C$_{12}$H$_9$NOS$_2$ (P2$_1$/c), at 1 GPa
functional: r2SCAN+D3(BJ)
remark: doubtful: the cell isn't fully relaxed
volume: 10 Å³/atom
experimental value: C12H9NOS2 (P21/c) at ambient pressure: volume = 11.04 Å³/atom (100 K, diffraction)

Sc-Pd-In compound Sc$_4$Pd$_3$In (R-3m)
functional: HSE06
volume: 19 Å³/atom

CrTiNbN3 (P3m1), +1.5% biaxial strain in the (10-10) plane
functional: PBEsol
volume: 10 Å³/atom

thionyl chloride (P2$_1$/m)
functional: r2SCAN+D3(BJ)
volume: 24 Å³/atom

Pb$_4$SnS$_3$Se$_2$ (I4/mmm), [110] axis strained uniaxially by -1%
functional: N12
volume: 27 Å³/atom

silica (P1)
functional: r²SCAN
volume: 17 Å³/atom
experimental value: volume = 14.74 Å³/atom (diffraction)

HgCd$_3$Se$_2$Te$_2$ (R3m), -3% (10-10) biaxial strain
functional: Stillinger-Weber (force field)
volume: 30 Å³/atom

A15 V3Ge (Pm-3n), +1% uniaxial strain along [110]
functional: HSE06
remark: doubtful: the cells may differ in a second way, such as a distortion that only some of them made, so their differences needn't come from the stated change
volume: 13 Å³/atom
experimental value: unstrained V3Ge (Pm-3n): volume = 13.48 Å³/atom (diffraction)